First-principles data

AgCuIn₂S₄ (space group #82) by r²SCANh -> volume 22.8 Å³/atom
Bi₂O₄Sr (space group #55) by r²SCAN+rVV10 -> volume 20.1 Å³/atom
D022 hafnium trialuminide by r2SCAN -> volume 17.0 Å³/atom
Gd3Ti4SbO14 (space group P21) by r²SCAN+U -> volume 12.1 Å³/atom
PrOs2 (space group Fd-3m) by r2SCAN -> volume 19.0 Å³/atom; vs measured: volume = 18.75 Å³/atom (diffraction)
HfAs2S2 (space group R-3m) by r²SCAN+rVV10 -> volume 24.2 Å³/atom
Zr2H3S2 (space group R3m) by r2SCAN -> volume 12.2 Å³/atom
AsLiLu₂Mg₂S₄ (space group #12) by r2SCAN -> volume 19.7 Å³/atom
MgRhSm₄ (space group #216) by r2SCAN -> volume 28.3 Å³/atom
LiNbTe2 (space group P63/mmc) by r2SCAN -> volume 23.0 Å³/atom
O₄Sc₂Y (space group #63) by r2SCAN -> volume 11.8 Å³/atom
Mg2Ti3N5 (space group R-3m) by r2SCAN -> volume 9.7 Å³/atom
Hg₅Na (space group #71) by r2SCAN -> volume 25.2 Å³/atom
INbTe (space group #157) by r²SCAN+rVV10 -> volume 29.3 Å³/atom
Al₄GeSb₄Sn (space group #160) by r²SCAN+rVV10 -> volume 29.1 Å³/atom
Ag₁₂Al₁₇ (space group #217) by r2SCAN -> volume 16.9 Å³/atom
Na7Sr8Mg9 (space group P-3m1) by r2SCAN -> volume 35.7 Å³/atom
Mg3Hf2TiPt6 (space group I4/mmm) by r2SCAN -> volume 16.5 Å³/atom
AsIn₃Se₄Zn (space group #1) by r²SCAN+rVV10 -> volume 27.3 Å³/atom
BeCo2O4 (space group P63mc) by r²SCAN+U+rVV10 -> volume 8.1 Å³/atom
CaHgPo2 (space group R-3m) by r²SCAN+rVV10 -> volume 32.8 Å³/atom
magnesium heptaboride (space group #74) by r²SCAN+rVV10 -> volume 7.8 Å³/atom; vs measured: volume = 7.95 Å³/atom (293 K, diffraction)
Ta7W (space group Pm-3) by revTPSS -> volume 17.8 Å³/atom
Cs3LuHf2Ge3TeO16 (space group Cm) by r²SCANh -> volume 21.2 Å³/atom
Ba3N2 (space group R-3c) by r²SCAN+rVV10 -> volume 26.0 Å³/atom
Al₃BS₆ (space group #31) by r2SCAN -> volume 21.9 Å³/atom
BiZn2BF4 (space group I-4) by HSE06 -> volume 21.3 Å³/atom
Ge2Mo2N5 (space group R3m) by r2SCAN -> volume 11.2 Å³/atom
MgS₄Sb₂ (space group #62) by r²SCAN+rVV10 -> volume 22.7 Å³/atom
BBe₂CuS₄ (space group #82) by HSEsol -> volume 14.0 Å³/atom
AlAs₂NaSi₃ (space group #160) by r2SCAN -> volume 22.9 Å³/atom
F₄LuRb (space group #63) by r2SCAN -> volume 20.0 Å³/atom